Computed values

Crystal, Space group, System, Method, Remark, Result, measured
CaCl₂, Fm-3m, +3% biaxial strain in the (001) plane, AM05, without LO-TO splitting, highest zone-center phonon frequency 194 cm⁻¹, -
GaInP₂, Pmn2₁, +2% uniaxial strain along [100], DFT-LDA, -, hole mass (harmonic mean over directions) 0.150 m_e, -
CN₃Ru₂Ta₂, C2/m, -, AM05, doubtful: it includes the strain energy of another functional's geometry, formation energy -0.15 eV per atom, -
N₆Nb₅, P6₃/mcm, +1% biaxial strain in the (11-20) plane, DFT (r2SCAN), -, lattice constant a 5.240 Å; lattice constant c 10.51 Å; density 7.352 g/cm³; mean distance to the nearest neighbour 2.151 Å; shortest distance from Nb to its first shell of neighbours 2.136 Å; longest distance from Nb to its first shell of neighbours 2.207 Å, "unstrained N6Nb5 (P63/mcm): a = 5.193, c = 10.38 Å (diffraction)"